DFT (r2SCAN) gives La3AgAu2 in P4/mmm a V/N of 27 Å³/atom.
r2SCAN+rVV10 gives LaMn4Se8 in R-3m, No. 166 a V/N of 25 Å³/atom.
r2SCAN+U predicts that zinc-blende cobalt(II) oxide has a V/N of 12 Å³/atom. Measurements on CoO (Fm-3m) find a volume of 9.65 Å³/atom (diffraction).
r2SCAN+rVV10 gives (C6H4S4)(C6O2I4) in P-1, No. 2 a V/N of 17 Å³/atom. As measured, (C6H4S4)(C6O2I4) (P-1) has a volume of 17.76 Å³/atom (300 K, diffraction).
DFT (r2SCAN) gives Nb2Co in I4/mcm, No. 140 a V/N of 15 Å³/atom.
DFT (r2SCAN) gives La2IrPdGe4 in Amm2 a V/N of 21 Å³/atom.
r2SCAN+rVV10 gives SrHfS3 in C2/m a V/N of 24 Å³/atom.
DFT (r2SCAN) predicts that ScAg3In in Cmcm, No. 63 has a V/N of 19 Å³/atom.
DFT (r2SCAN) predicts that Ca2HfTaAs4 in P2/m, No. 10 has a V/N of 22 Å³/atom.
DFT (r2SCAN) gives La3Ir2Ge7 in Cmmm, No. 65 a V/N of 21 Å³/atom.
DFT (r2SCAN) predicts that Y6AgIn5 in Cmmm, No. 65 has a V/N of 26 Å³/atom.
DFT (r2SCAN) gives Ti6MnGa3 in P2_1/m, No. 11 a V/N of 15 Å³/atom.
r2SCAN+rVV10 predicts that Rb3Sm2ErTe6 in C2/m, No. 12 has a V/N of 37 Å³/atom.
DFT (r2SCAN) gives HfRhIn in Cmcm a V/N of 19 Å³/atom.
DFT (r2SCAN) gives LiBi2RuO6 in P2_1/c, No. 14 a V/N of 12 Å³/atom.
r2SCAN+rVV10 gives LaPaTe4 in P2_1/m, No. 11 a V/N of 32 Å³/atom.